{"compound": "trigonal BaIrSiO6", "space_group": "P312", "method": "TM", "formation enthalpy [eV per atom]": -1.93}
{"compound": "ScPbIO6", "space_group": "P312", "system": "on the lattice of GaPbIO6", "method": "r2SCAN meta-GGA", "incompressibility [GPa]": 126}
{"compound": "rhombohedral ScGaF6", "space_group": "R-3", "method": "r2SCAN meta-GGA", "Hill shear modulus [GPa]": 35.79, "E_Hill [GPa]": 71.04, "elastic stiffness constant C11 [GPa]": 62.65, "elastic stiffness constant C12 [GPa]": -25.94, "elastic stiffness constant C13 [GPa]": 21.55}
{"compound": "PtCu3Al4", "space_group": "P4/mmm", "method": "optB88-vdW", "remark": "doubtful: it includes the strain energy of another functional's geometry", "formation enthalpy [eV per atom]": -0.36}
{"compound": "monoclinic Zn5S2SeTe2", "space_group": "Cm", "method": "BLYP+D3(BJ)", "average volume per atom [Å3/atom]": 23.1}
{"compound": "hexagonal La6CoSn2", "space_group": "P-62m", "system": "(0001) biaxial strain, ε = -0.75%", "method": "DFT (PBEsol)", "average volume per atom [Å3/atom]": 28.8}
{"compound": "GaBN2", "space_group": "Aem2", "system": "at 4 GPa", "method": "HSE06 hybrid DFT", "calculated band gap [eV]": 3.49}
{"compound": "orthorhombic MoWCo4Ni2", "space_group": "Cmmm", "method": "DFT (PBEsol)", "average volume per atom [Å3/atom]": 11.3}
{"compound": "tetragonal CrFe2Ni9", "space_group": "P4/mmm", "method": "OFR2", "magnetic moment [μB per atom]": 1.07}
{"compound": "wurtzite lithium bromide", "system": "at a pressure of 3 GPa", "experiment": "LiBr (Fm-3m) at ambient pressure: electronic permittivity 3.2 (from n squared); LiBr (rocksalt, Fm-3m) at ambient pressure: refractive index 1.78 (single crystal)", "method": "DFT (PBEsol)", "lowest ω_opt(Γ) (< 0 if imaginary) [1/cm]": 36.08, "mean clamped-ion dielectric constant": 3.007, "n∞ (orientational average)": 1.734, "ne − no": 0.017}
{"compound": "MnMoP2", "space_group": "P63/mmc", "method": "DFT (PBEsol)", "incompressibility [GPa]": 205}
{"compound": "monoclinic W2Mo2SeTe7", "space_group": "Cm", "system": "(100) biaxial strain, ε = +2%", "method": "PBEsol+DMFT", "largest local d moment surviving at long times in the paramagnet [Bohr magnetons]": 0.000, "max. instantaneous d moment [Bohr magnetons]": 1.789}
{"compound": "tetragonal Fe6NiPtN2", "space_group": "I4/mmm", "method": "BEEF-vdW", "DOS near EF (about ±0.4 eV) [states/eV per atom]": 0.918, "spin polarization around the Fermi energy [%]": -64.44, "highest spin magnetic moment among all atomic sites [Bohr magnetons]": 2.524}
{"compound": "rhombohedral BaMoCl6", "space_group": "R-3", "method": "r2SCAN meta-GGA", "highest spin magnetic moment among all atomic sites [Bohr magnetons]": 1.659}
{"compound": "rhombohedral Ti5Al2C2N", "space_group": "R-3m", "method": "PET-OMat-S (machine-learned potential)", "remark": "without LO-TO splitting", "highest Γ-point phonon frequency [1/cm]": 667}
{"compound": "C4OS5", "space_group": "Pc", "system": "at 4 GPa", "method": "DFT-LDA", "directionally averaged hole effective mass (harmonic mean) [mₑ]": 1.355}
{"compound": "Sn3S3Se2Te", "space_group": "P3m1", "method": "r2SCAN+rVV10", "remark": "doubtful: the average over energy may be far from the value at the Fermi level itself, and can even change the other way", "DOS near EF (about ±0.2 eV) [states/eV per atom]": 0.139}
{"compound": "alpha-cristobalite SiO2", "space_group": "P41212", "experiment": "SiO2 (P42/mnm): optical gap 8.75 eV (single crystal, 290 K, optical absorption threshold)", "method": "evGW0@r2SCAN", "calculated minimum vertical band gap [eV]": 9.241}
{"compound": "orthorhombic Rh5NiAl6", "space_group": "Cmmm", "method": "DFT (PBEsol)", "formation enthalpy [eV per atom]": -1.00}
{"compound": "rhombohedral Sn4SiGe3", "space_group": "R3m", "method": "HSE06 hybrid DFT", "DOS near EF (about ±0.2 eV) [states/eV per atom]": 0.051}
{"compound": "pyrite platinum dinitride", "system": "(001) biaxial strain, ε = -0.8%", "method": "DFT-LDA", "remark": "doubtful", "directionally averaged hole effective mass (harmonic mean) [mₑ]": 0.271}
{"compound": "hexagonal chromium titanium aluminium carbide", "space_group": "P6_3/mmc", "system": "-1% [0001] uniaxial strain", "method": "DFT (PBEsol)", "calculated band gap [eV]": 0.00}
{"compound": "HfZrNi2Au", "space_group": "Cmmm", "system": "+1% biaxial strain in the (001) plane", "method": "DFT (PBEsol)", "strain-induced change in total energy [meV/atom]": 2.226, "⟨σ∥⟩ (tension positive) [GPa]": 2.373}
{"compound": "scheelite-type calcium molybdenum oxide", "space_group": "I4_1/a", "experiment": "shear modulus 39.9 GPa (powellite, single crystal, 298 K, isotropic average), Young's modulus 103 GPa, C11 144 GPa (single crystal, 293 K), C12 66 GPa (tetragonal 4/m, single crystal), C13 44.6 GPa (single crystal)", "method": "vdW-DF-cx", "Hill shear modulus [GPa]": 38.92, "E_Hill [GPa]": 100.8, "elastic stiffness constant C11 [GPa]": 146.0, "elastic stiffness constant C12 [GPa]": 65.72, "elastic stiffness constant C13 [GPa]": 48.17}